We ran r2SCAN+SOC on MgZnTe2 (P-4m2) (remark: doubtful: it includes the strain energy of another functional's geometry) and found that its formation energy is -0.78 eV/atom.

We ran r²SCAN on ScAuGe (P6_3mc) and found that its formation energy is -0.80 eV/atom.

When cubic ZnIn2S4 (Fd-3m) (on the lattice of CdIn2S4) is calculated with PBEsol, the CBM effective mass is 0.09 m₀.

We ran PBEsol on TiAgGa2 (P-6m2) (remark: doubtful) and found that its electronic MFP λe (T = 300 K) is 5.851 nm.

We ran SevenNet-l3i5 (machine-learned potential) on purple plague (AuAl2) (Fm-3m) (-1% biaxial strain in the (001) plane) and found that its energy relative to the unstrained structure is 0.915 meV per atom and its average in-plane normal stress (+ tensile, − compressive) is -0.787 GPa.

When ScInN2 (P4/mmm) is calculated with r²SCAN, the cell volume per atom is 12.1 Å³/atom.

We ran PW91 on CaIrSi3 (I4mm) and found that its density of electronic states g(E) within roughly 0.2 eV on either side of the Fermi level is 0.374 states/eV per atom.

When TiNbMo2 (P2/m) is calculated with PBEsol, the bulk modulus is 208 GPa.

When AlScIn2N4 (R-3m) is calculated with r²SCAN, the cell volume per atom is 11.3 Å³/atom.

We ran GW (G0W0 from PBE) on YTlSe2 (R-3m) and found that its calculated lowest direct band-gap energy E_dir is 2.671 eV.

In the lab, BaMg2Sb2 (P-3m1) at ambient pressure shows a volume of 31.92 Å³/atom (diffraction). We ran LAK on BaMg2Sb2 (P-3m1) (at 1.5 GPa) and found that its cell volume per atom is 32.4 Å³/atom.

When GaAlSb2 (P-4m2) is calculated with PBEsol, the orientationally averaged effective hole mass (harmonic average) is 0.095 m₀, the arithmetic mean of the Voigt and Reuss shear moduli is 30.31 GPa, the E_Hill is 76.45 GPa, the elastic modulus C11 is 99.30 GPa and the elastic modulus C12 is 21.59 GPa.

When hexagonal TiB2 (-1.5% equibiaxial strain in (0001)) is calculated with RPBE, the density of electronic states g(E) within roughly 0.2 eV on either side of the Fermi level is 0.131 states/eV per atom, the directionally averaged bare plasma frequency is 3.726 eV, the in-plane Drude plasma frequency is 3.810 eV, the c-axis Drude plasma frequency is 3.552 eV, the bulk resistivity × MFP, directional mean is 22.43 10⁻¹⁶ Ω m² and the ρλ figure of merit for basal-plane transport is 20.81 10⁻¹⁶ Ω m².

When unstrained Cs2TeI6 (cubic, Fm-3m) is measured, the density is 4.7 g/cm³. When vacancy-ordered double perovskite Cs2TeI6 (+2.4% equibiaxial strain in (001)) is calculated with PBEsol, the ρ is 4.807 g cm⁻³, the nearest-neighbor distance averaged over all atoms is 3.194 Å, the shortest bond length from Te to its first coordination sphere is 2.929 Å, the largest Te–ligand distance in the first coordination shell is 2.940 Å and the strain perpendicular to the (001) plane is -2.720 %.

We ran PBEsol on cubic Li3Sb (uniaxial strain ε = -0.8% along [110]) and found that its ν_VRH is 0.179, its longitudinal wave velocity of the polycrystalline aggregate is 4.545 km/s, its transverse wave speed cT in a polycrystalline solid is 2.843 km/s and its Debye temperature from elastic constants is 362.7 K.

We ran PBEsol on AlBNP (P3m1) (+2.4% equibiaxial strain in (0001)) (remark: without LO-TO splitting) and found that its highest Γ-point phonon frequency is 838 cm-1.